DFT results

* Cu2Ga2Se3Te (C2, #5): PET-MAD-S 1.6+D3(BJ) (machine-learned potential) (remark: without LO-TO splitting) ω_max(Γ) 235 1/cm
* Ag2HgZrSTe3 (Cm, #8): GGA-PBEsol (remark: without LO-TO splitting) ω_max(Γ) 363 1/cm
* o-hafnia (Pca21, #29), biaxial ε_∥ = -2%, (100) plane: GGA-PBEsol (remark: without LO-TO splitting) ω_max(Γ) 747 1/cm [measured: unstrained HfO2 (monoclinic, P21/c): highest zone-centre phonon = 774 cm⁻¹ (highest Raman-active mode, Raman spectroscopy)]
* YInSe3 (Pnma, #62): GGA-PBEsol (remark: without LO-TO splitting) ω_max(Γ) 214 1/cm
* Y2ZnNi3 (R-3m, #166): HISS+SOC (remark: without LO-TO splitting) ω_max(Γ) 260 1/cm
* BaCo2Ge2 (I4/mmm, #139): MACE-MPA-0 (machine-learned potential) (remark: without LO-TO splitting) ω_max(Γ) 269 1/cm
* Cs2SeI4 (I4/mmm, #139), under biaxial strain of +2.4% in the (001) plane, other dimensions fixed: r2SCAN+D3(BJ) (remark: without LO-TO splitting) ω_max(Γ) 136 1/cm
* SnGe3Si6 (Imm2), +3% biaxial strain in the (100) plane: GFN1-xTB (tight binding) (remark: without LO-TO splitting) ω_max(Γ) 404 1/cm
* sulphur dioxide (SO2) (P212121, #19): r2SCAN+D3(BJ) (remark: without LO-TO splitting) ω_max(Γ) 1334 1/cm [measured: SO2 (Aea2): highest zone-centre phonon = 1322 cm⁻¹ (infrared absorption)]
* LiIn3 (I4/mmm, #139): PET-OMAD-S (machine-learned potential) (remark: without LO-TO splitting) ω_max(Γ) 248 1/cm
* ordered ZnS0.2Te0.8 (I-4, #82): Stillinger-Weber (force field) (remark: without LO-TO splitting) ω_max(Γ) 412 1/cm
* Cd3Hg3Se2Te4 (Cm, #8), uniaxial strain ∥ [010]: +1.2%: GGA-PBEsol (remark: without LO-TO splitting) ω_max(Γ) 174 1/cm
* Cu3AlS4 (I-42m, #121): MACE-MPA-0 (machine-learned potential) (remark: without LO-TO splitting) ω_max(Γ) 390 1/cm
* LaCoAl4Ge2 (R-3m, #166): r²SCAN (remark: without LO-TO splitting) ω_max(Γ) 341 1/cm
* Ti3Cu (Fm-3m, #225): MACE-MPA-0 (machine-learned potential) (remark: without LO-TO splitting) ω_max(Γ) 193 1/cm
* SiTeS4 (P2/m): r2SCAN+D3(BJ) (remark: without LO-TO splitting) ω_max(Γ) 436 1/cm